DFT results

DFT (LDA) run on K2TaNbO6 (#123) finished: cell volume per atom = 12 Å3/atom
MACE-MPA-0 (machine-learned potential) run on rocksalt LaTe finished: cell volume per atom = 34 Å3/atom [lab value: volume = 32.91 Å³/atom (diffraction)]
DFT-PBE run on BiCu2PS2 (#139) finished: cell volume per atom = 22 Å3/atom
DFT-r2SCAN run on Ti3Mo2Cu5 (#156), at 5 GPa finished: cell volume per atom = 14 Å3/atom
DFT-r2SCAN run on cubic diamond (C) finished: cell volume per atom = 6 Å3/atom [lab value: volume = 5.67 Å³/atom (313 K, diffraction)]
DFT-PBEsol run on ordered AlP0.5As0.5 (#156) finished: cell volume per atom = 22 Å3/atom
rVV10 run on GeSnS3Se (#156) finished: cell volume per atom = 23 Å3/atom
PET-OMAD-S (machine-learned potential) run on Re2Zn (#139) finished: cell volume per atom = 14 Å3/atom
DFT-r2SCAN run on Hf2NbTi2C5 (#160), -0.75% biaxial strain in the (0001) plane finished: cell volume per atom = 11 Å3/atom
DFT-PBEsol run on Ge2Si3C3Sn2 (#160) finished: cell volume per atom = 17 Å3/atom
PBE+U run on KVF4 (#59) finished: cell volume per atom = 15 Å3/atom
DFT-PBEsol run on Ti3Nb2N5 (#166) finished: cell volume per atom = 10 Å3/atom
MACE-MPA-0 (machine-learned potential) run on ScGaN2 (P3m1), +4.5% biaxial strain in the (11-20) plane finished: cell volume per atom = 14 Å3/atom
DFT (LDA) run on Sc2GaAl2Sb5 (Imm2) finished: cell volume per atom = 30 Å3/atom
GFN1-xTB (tight binding) run on WMoSe4 (P-6m2), -1.5% biaxial strain in the (0001) plane finished: cell volume per atom = 19 Å3/atom
DFT-r2SCAN run on HfNb2CN2 (P3m1) finished: cell volume per atom = 11 Å3/atom
DFT-PBE run on Al2Sn (#139) finished: cell volume per atom = 21 Å3/atom
GFN1-xTB (tight binding) run on ordered Ge0.1875Si0.8125 (#8), +0.8% biaxial strain in the (001) plane finished: cell volume per atom = 23 Å3/atom
DFT-PBEsol run on EuZnSi (#71) finished: cell volume per atom = 21 Å3/atom [lab value: EuZnSi (P63/mmc): volume = 23.02 Å³/atom (diffraction)]
MACE-MPA-0 (machine-learned potential) run on Cu2InGaO4 (#12), at 7.5 GPa finished: cell volume per atom = 12 Å3/atom
PBE+D3(BJ) run on PbSnP2 (#160), +3% biaxial strain in the (0001) plane finished: cell volume per atom = 32 Å3/atom
EAM (force field) run on TiTaCoAl5 (#123) finished: cell volume per atom = 16 Å3/atom
PET-OMat-S (machine-learned potential) run on hcp Ag (P63/mmc), -1% biaxial strain in the (0001) plane finished: cell volume per atom = 18 Å3/atom [lab value: unstrained Ag (P63/mmc): volume = 17.81 Å³/atom (diffraction)]
PBE+U run on MgAgVO4 (#62) finished: cell volume per atom = 12 Å3/atom